Calculated properties

| crystal | symmetry | system | measured | method | remark | computed band gap [eV] |
|---|---|---|---|---|---|---|
| tetragonal silver antimony sulfide | P4mm, #99 | - | AgSbS2 (phase not stated): band gap = 1.73 eV | GAM | doubtful: so small a gap may close between the k-points | 0.09 |
| Be2Zn3SSe4 | I-4m2 | - | - | r2SCAN | - | 2.55 |
| CoCuIn | I4mm | at 12 GPa | - | WC | - | 0.00 |
| triclinic C₁₆H₁₀O₄S₁₀ | P1̄, #2 | pressurized to 1 GPa | - | r2SCAN+D3(BJ) | - | 0.67 |
| C16H4Cl4N4 | P-1 | at 6 GPa | - | DSH | - | 2.65 |
| triclinic C₁₀H₂F₄O₂S | P1̄, #2 | pressurized to 2 GPa | - | DD-RSH-CAM | - | 5.88 |
| scheelite-type yttrium orthovanadate | - | (100) plane strained biaxially by +2.4% | unstrained YVO4 (zircon, I41/amd): band gap = 3.8 eV (single crystal, optical absorption and reflectance) | RS-DDH | - | 4.80 |
| monoclinic ordered In₀.₂Ga₀.₈N | Cm, #8 | pressurized to 6 GPa | In0.2Ga0.8N (alloy, P63mc): band gap = 2.58 eV (film, 51 nm, band-edge photoluminescence peak) | HSE06 | - | 2.40 |
| rhombohedral BiAlO₃ | R3c, #161 | - | - | PBEsol | - | 2.79 |
| La3NdTe4Cl4 | P-1 | - | - | HSE06 | - | 1.09 |
| monoclinic C₂H₉N₄O₄Bi | Cc, #9 | - | - | HSE06+D3 | - | 4.88 |
| SnSiO4 | P312 | P312 order with 12% unlike pairs | - | RS-DDH | - | 5.92 |
| tetragonal LaLi₂Au₃ | P4/mmm, #123 | - | - | HSEsol | - | 0.00 |
| tetragonal ordered Cs₀.₅Rb₁.₅S | P4̄m2, #115 | - | - | DD-r2SCANH | - | 3.97 |
| CoNiCuAl2 | P3m1 | at 3 GPa | - | LDA | - | 0.00 |
| hcp Ar | P63/mmc | - | Ar (solid): band gap = 14.2 eV (between occupied and unoccupied single-particle bands) | HSEsol | - | 10.19 |
| rhombohedral Hf₂Ti₂NbN₅ | R3̄m, #166 | - | - | PBEsol | - | 0.00 |
| NaCl-type indium phosphide | - | pressurized to 1 GPa | InP (zincblende, F-43m) at ambient pressure: band gap = 1.34 eV (300 K) | vdW-DF-C09 | - | 0.00 |
| trigonal Al₈P₄As₃Sb | P3m1, #156 | - | - | LDA | - | 0.29 |
| PtWSe4 | C2/m | - | - | HSE06 | - | 0.00 |
| SnC6Si | Amm2 | - | - | LDA | - | 0.00 |
| monoclinic nitrogen | C2/c, #15 | - | N2 (Pa-3): optical gap = 8.5 eV (film, 6 K, VUV absorption) | HSE06+D3 | - | 9.62 |
| C6H4F8N2O6 | P-1 | -1.5% uniaxial strain along [100], other dimensions held | - | HSE06+D3 | - | 6.32 |
| body-centered cubic vanadium | - | under uniaxial strain of +2.25% in the [111] direction | unstrained V (Im-3m): band gap = 0 eV (a metal, no gap) | HSE06 | - | 0.00 |
| rhombohedral Ca₂ZnSeO₆ | R3, #146 | in the Ca₂ZnWO₆ lattice | - | HSE06 | - | 2.75 |
| orthorhombic Hf₄TiW | Amm2, #38 | - | - | WC | - | 0.00 |
| rhombohedral Sr₂BiSbO₆ | R3̄, #148 | - | - | PBEsol+D3 | - | 2.23 |
| orthorhombic Ge₂H₆O₂S | Cmcm, #63 | under uniaxial strain of -1.5% in the [010] direction | - | evGW0@r2SCAN | - | 5.57 |
| tetragonal SrCrO₂ | P4/mmm, #123 | (100) plane strained biaxially by +2% | - | PBEsol | - | 0.00 |
| BeCd3Se2Te2 | Pmm2 | on the lattice of BeZn3Se2Te2 | - | HSE06 | - | 2.12 |
| orthorhombic Si₂CN₄ | Aea2, #41 | (010) plane strained biaxially by -4.5% | - | r2SCAN | - | 4.82 |
| RaPb2P2 | P-3m1 | - | - | HSE06 | - | 0.50 |